Computed values

| Compound | Space group | Case | Theory | Result | experimental value |
|---|---|---|---|---|---|
| magnesium gallium selenide (MgGa₂Se₄) | I4̄, #82 | - | hybrid DFT (HSE06) | computed smallest direct gap 2.97 eV | band gap 2.96 eV (defect chalcopyrite-like, tetragonal, powder, 300 K, UV-Vis-NIR diffuse reflectance) |
| mercury zinc sulfide (HgZn₂S₃) | P6₁, #169 | - | r²SCAN+rVV10 | enthalpy of formation -0.70 eV per atom | - |
| NbO2Cl2 | P-1 | - | r²SCAN+D4 | density 3.47 g/cm3; E_compound − E_competing phases 25 meV/atom | - |
| silver indium iodide (AgInI₂) | I4/mcm, #140 | - | r²SCAN+rVV10 with independent particles and r²SCAN+rVV10's gap | ε_∞ (IPA) 7.29; difference in optical absorption threshold between polarizations 0.05 eV | - |
| LaOs2B2 | Fddd | - | r²SCAN with the coupling to phonons | Sommerfeld constant γ from r2SCAN 4.50 mJ/(mol K²) | - |
| Na₂ZnGeS₄ | I4̄, #82 | - | DFT (r2SCAN) | net magnetic moment μ 0.00 μB/atom | - |
| YTi2O5F | Cm | - | DFT (r2SCAN) | density 4.21 g/cm3; E_compound − E_competing phases 12 meV/atom; E_coh per atom 6.79 eV per atom | - |
| ordered Ba₀.₅Sr₀.₅Mg₂ | P6₃mc, #186 | wavelength: 633, thickness: 10 | PBE, for the best-conducting or the mean polarisation | lowest plasmon energy (best-conducting or mean polarization) 8.76 eV | - |
| La₂CF | R3̄m, #166 | - | phonons alone in PBEsol, at 300 K | 300 K mean free path of conduction electrons 6.0 nm | - |
| MoOF₄ | I4, #79 | - | r²SCAN+D4 | ferroelectric double-well depth 84.2 meV/atom; energy barrier for polarization reversal 84.2 meV/atom | - |
| tin sulfide (SnS) | P2₁/m, #11 | - | r²SCAN, of the electrons alone, at long wavelengths | linear birefringence 0.471; RI 3.750 | SnS (orthorhombic): refractive index 3.6 (single crystal, infrared, extrapolated to zero wavelength, excluding lattice and free-carrier parts, infrared reflection) |
| rubidium zinc arsenide (RbZn₄As₃) | P4/mmm, #123 | - | r²SCAN+rVV10 | average volume per atom 21.9 Å³/atom | volume 22.52 Å³/atom (200 K, diffraction) |
| Cs₃BP₂ | C2/c, #15 | - | r²SCAN+rVV10 | average volume per atom 36.0 Å³/atom | volume 36.78 Å³/atom (diffraction) |
| sodium magnesium phosphide (Na₃MgP) | P4/nmm, #129 | - | r²SCAN+rVV10, for the best-conducting or the mean polarisation | lowest plasmon energy (best-conducting or mean polarization) 1.92 eV | - |
| hafnium titanium nitride (HfTi₂N₃) | P3̄m1, #164 | - | DFT (r2SCAN) | computed E_gap 0.00 eV | - |
| Li3VO4 | I-42m | temperature: 900, carriers: electrons, doping: 19 | DFT (r2SCAN) | μ_e (AMSET, 900 K, second-best axis) 0 cm²/(V s); polar optical phonon (POP) fraction of intrinsic electron scattering at 900 K 74 %; electron drift mobility μ computed using AMSET at a carrier density of 10¹⁹ cm⁻³ and 900 K 0 cm²/(V s); n-type electrical conductivity from AMSET at a carrier density of 10¹⁹ cm⁻³ and T = 900 K 0.00 S/cm; peak n-type ZT at 900 K with an assumed lattice thermal conductivity 0.06; electron deformation potential 1.2 eV | - |